DFT results

PBEsol gives Al3NP2 [P3m1, #156] an elastic constant C44 of 41.88 GPa, a ν_VRH of 0.300, a theoretical Vickers hardness (H_v, empirical model) of 7.115 GPa, a polycrystalline P-wave velocity of 8.002 km s⁻¹, a shear sound speed (polycrystalline) of 4.274 km s⁻¹ and a Θ_D (elastic) of 554.6 K.
rMGGAC predicts that Ca2MnI6 [P-31m] (at 2 GPa) has a maximum local spin moment of 4.545 Bohr magnetons.
HISS predicts that C12H16Cl4N2O6Pt [P-1] (at 4 GPa) (remark: doubtful) has a harmonic mean of the directional hole effective masses of 2.226 mₑ.
HSE06+D3 gives Nb2FeS6 [Cm, #8] (uniaxial strain ε = +0.8% along [010]) a calculated lowest direct band-gap energy E_dir of 1.886 eV, a strain energy of 0.460 meV/atom and a tension-positive uniaxial stress of 1.148 GPa.
PBEsol predicts that ZnPtFeTi [F-43m, #216] has a density ρ of 11.48 g/cm3, an average nearest-neighbour interatomic distance of 2.577 Å, an a-axis lattice constant of 5.950 Å and a mean bond length between the Fe site and its 8 nearest neighbours of 2.577 Å.
AM05 predicts that Ag6Si [P4/mmm] has a lowest optical phonon frequency at Γ (imaginary shown as negative) of 82.82 1/cm.
r²SCAN gives Al7Sb5As2 [R3m, #160] a CBM effective mass of 0.22 mₑ.
mTASK gives L12 Pt3Co (+2% (110) biaxial strain) a magnetization M of 0.78 μB/atom. Experiment gives unstrained Co0.25Pt0.75 (Pm-3m) a saturation moment per atom of 0.61 μB.